GaGeInO4 (R3m) was studied in GGA-PBEsol, where its hole conductivity effective mass (directional harmonic mean) equals 3.558 m_e. Within r²SCAN, Ti4CoNi3Si4 (Pm) is found to have a ΔH_f of -0.84 eV atom⁻¹. Within SCAN, YScInAlO6 (R3) (uniaxial strain ∥ [1-100]: +3%) (remark: doubtful) is found to have a hole conductivity effective mass (directional harmonic mean) of 1.657 m_e. CdSn3Cu2O6 (P4mm) was studied in r²SCAN (remark: doubtful: it includes the strain energy of another functional's geometry), where its ΔH_f equals -1.00 eV atom⁻¹. MnSnTa2O8 (C2/m) (+0.8% biaxial strain in the (100) plane) was studied in GGA-PBE, where its magnetization M equals 0.42 μB/atom. PbZrO3 (Amm2) (+1.2% equibiaxial strain in (001)) was studied in GGA-PBE, where its maximum distance from Zr to its first-shell neighbors equals 2.240 angstrom and its ε_zz (z normal to the (001) plane) equals -1.077 %. Within r²SCAN+D3(BJ), BiNbTe4 (P21/m) (at 3 GPa) is found to have a calculated bandgap of 0.00 eV. Within SCAN, Co3Fe (Pm-3m) (remark: doubtful) is found to have an average electron speed at the Fermi level of 4.753 10⁵ m/s. Within DFT-LDA, orthorhombic-I HfO2 (Pbca) (+1.6% biaxial strain in the (001) plane) is found to have a calculated direct gap E_g,dir of 3.782 eV. As measured, unstrained HfO2 (monoclinic, P21/c) has a smallest direct gap of 5.61 eV (powder, 300 K, diffuse reflectance). Within DFT-LDA, ZrPt (Pm-3m) is found to have an electronic density of states near the Fermi level (within about 0.2 eV) of 0.985 states/eV per atom and an average electron speed at the Fermi level of 5.772 10⁵ m/s. Within rev-vdW-DF2, PdPtTe2 (R3m) is found to have an electronic density of states near the Fermi level (within about 0.2 eV) of 0.524 states/eV per atom and an average electron speed at the Fermi level of 7.418 10⁵ m/s. Within GGA-PBE, K2VCS (P-6m2) is found to have an electronic density of states near the Fermi level (within about 0.2 eV) of 0.657 states/eV per atom, a degree of spin polarisation around E_F of 53.79 % and a maximum atom-resolved spin moment of 1.375 μB. Within GGA-PBEsol, MoCo3GeSi3 (R3) (at 2 GPa) is found to have a relative volume variation of -0.967 %. ScAg2 (I4/mmm) was studied in GGA-PBEsol, where its cell length a equals 3.502 angstrom, its cell parameter along the c axis equals 8.804 angstrom, its ρ_calc equals 8.016 g/cm^3 and its mean nearest-neighbor separation equals 2.877 angstrom. As measured, it has a = 3.519, c = 8.992 Å (MoSi2 type). Within GGA-PBEsol, ordered NiGe0.5Si0.5 (Pmn2_1) (uniaxial strain ∥ [001]: +0.75%) is found to have a cell length a of 3.369 angstrom, a cell length b of 5.244 angstrom, a cell parameter along the c axis of 5.656 angstrom, a ρ_calc of 7.249 g/cm^3, a mean nearest-neighbor separation of 2.296 angstrom and a minimum distance from Ni to its nearest neighbors of 2.257 angstrom. Within GGA-PBE, AgCu3Ni2Sn2 (Pm) (-1% equibiaxial strain in (001)) is found to have an electronic density of states near the Fermi level (within about 0.2 eV) of 0.418 states/eV per atom. Within PET-MAD-S 1.6 (machine-learned potential), B2 TiRu (Pm-3m) is found to have a ΔH_f of -0.85 eV atom⁻¹. Experiment gives TiRu (Pm-3m) a formation enthalpy of -154 kJ/mol (by calorimetry). Mn3TeO6 (R-3) (uniaxial [11-20] strain of +1%, laterally clamped) was studied in MACE-MPA-0 (machine-learned potential), where its strain energy equals 0.806 meV per atom and its σ_uniaxial (tensile > 0) equals 2.000 GPa. Within GGA-PBE, trigonal Te (P3_121) is found to have a G_VRH of 14.91 GPa, a Young's modulus E in the Hill approximation of 36.10 GPa, an elastic stiffness coefficient c11 of 28.85 GPa, an elastic stiffness coefficient c12 of 6.66 GPa and an elastic stiffness coefficient c13 of 19.94 GPa. In the lab, Te (P3121) shows a shear modulus of 16.7 GPa (A8), a Young's modulus of 41 GPa, a C11 of 33 GPa, a C12 of 8.45 GPa (single crystal) and a C13 of 24.9 GPa (single crystal). Ca3HgO4 (P4/mmm) was studied in GGA-PBEsol, where its lowest q = 0 optical phonon frequency ν_opt (minus sign if imaginary) equals 74.19 cm-1. WSi2 (P6/mmm) was studied in GGA-PBE, where its electronic density of states near the Fermi level (within about 0.2 eV) equals 0.435 states/eV per atom, its average electron speed at the Fermi level equals 7.833 10⁵ m/s and its relative energy E_rel (reference: P6222 structure) equals 610.5 meV per atom. Within HSE, Pb2ZrTiO6 (P4/mmm) (at 2.5 GPa) is found to have a calculated bandgap of 3.32 eV. wurtzite AlSb was studied in B3LYP, where its calculated bandgap equals 2.22 eV. Measurements on AlSb (phase not stated) find a band gap of 1.6 eV (indirect, approximate absorption edge, optical absorption). Within GGA-PBEsol, Hf3Zr2CN4 (Immm) is found to have a calculated bandgap of 0.00 eV. Within PBE+D2, ZnC2Se2 (Pc) ((010) biaxial strain, ε_∥ = +2.4%, ε_⊥ = 0) is found to have a calculated bandgap of 0.00 eV. Pb2SnNb3O9 (P-3m1) was studied in r²SCAN, where its atomic volume equals 13.3 Å3/atom. Within GGA-PBE, BaPbSn2O6 (Amm2) is found to have an atomic volume of 14.5 Å3/atom. Within PET-MAD-S 1.6 (machine-learned potential), zinc blende HgSe (F-43m) (-2.4% equibiaxial strain in (111)) is found to have a strain energy of 7.585 meV per atom and an average in-plane stress (σ_xx + σ_yy)/2 (tensile > 0) of -1.724 GPa. MnFe (P4/nmm) (+1.5% equibiaxial strain in (001)) was studied in GGA-PBEsol, where its magnetization M equals 1.49 μB/atom. Within r²SCAN, PbSnO3 (P4mm) (remark: doubtful) is found to have an atomic volume of 13.8 Å3/atom. When PbSnO3 (Fd-3m) is measured, the volume is 15.39 Å³/atom (diffraction). Within SCAN, a sheet of Bi2Te2Se (in-plane strain: +1.6%, biaxial) is found to have an E_vac − E_VBM of 5.64 eV. Mg4AuBi2Sb3 (Pm) (uniaxial strain ∥ [100]: +1.2%) was studied in DFT-LDA (remark: doubtful), where its electronic density of states near the Fermi level (within about 0.2 eV) equals 0.090 states/eV per atom.